formula & space group & system & measured & theory & remark & result \\
\hline
Pt$_4$NiCu$_5$ & C2/m & - & - & LDA & - & net spin moment 0.00 μ_B/atom \\
Ba$_4$CuPdSi$_6$ & Fmm2 & - & - & r2SCAN & without LO-TO splitting & highest-frequency Γ mode without LO–TO splitting 393 cm^-1 \\
Ca$_2$OsBiO$_6$ & R$\bar{3}$ & -1% biaxial strain in the (0001) plane & - & HSE12 & - & calculated band gap 2.12 eV \\
LaMnSbO6 & P312 & +1% biaxial strain in the (0001) plane & - & HSE06 & - & net spin moment 0.33 μ_B/atom \\
VPd$_3$ & Pm$\bar{3}$m & -0.5% biaxial strain in the (001) plane & unstrained VPd3 (I4/mmm): volume 14.34 Å³/atom (diffraction) & PBEsol & - & volume 14.1 Å³ per atom \\
Cs$_4$RbKBi$_2$ & P$\bar{6}$2m & - & - & PBEsol & - & volume 52.1 Å³ per atom \\
Ga$_2$Al$_3$PAs$_4$ & Imm2 & - & - & MACE-MPA-0 (machine-learned potential) & - & elastic Debye temperature θ$_D$ 354.6 K \\
ZrTiV3Co & R3m & - & - & HSE06 & - & mean density of states in a window of roughly ±0.2 eV centred on E$_F$ 0.323 states/eV per atom \\
C$_4$H$_{12}$F$_4$O$_2$Te$_2$Pb$_2$ & P$\bar{1}$ & at 4.5 GPa & - & HSE06+BSE & - & ground-state direct-exciton binding energy 0.646 eV; lowest optically allowed excitonic transition energy 3.523 eV; refractive index at 589 nm including excitonic effects 2.134 \\
Y$_6$PbGe$_3$Si$_4$ & P1 & -4.5% biaxial strain in the (001) plane, other dimensions held & - & MACE-MPA-0 (machine-learned potential) & - & E(ε) − E(0) 59.45 meV/atom; average of the two in-plane principal stresses (tension taken as positive) -10.47 GPa \\
C$_{10}$H$_8$Cl$_2$AgI$_2$N$_2$ & P$\bar{1}$ & -3.6% biaxial strain in the (001) plane & - & r²SCAN+D3(BJ)-ATM & - & volume 13.1 Å³ per atom \\
In2Ga4Te5Se & Cm & +3% biaxial strain in the (010) plane, other dimensions held & - & HSE06+D3 & - & calculated minimum direct band gap 1.554 eV; E(ε) − E(0) 6.768 meV/atom; average of the two in-plane principal stresses (tension taken as positive) 1.173 GPa \\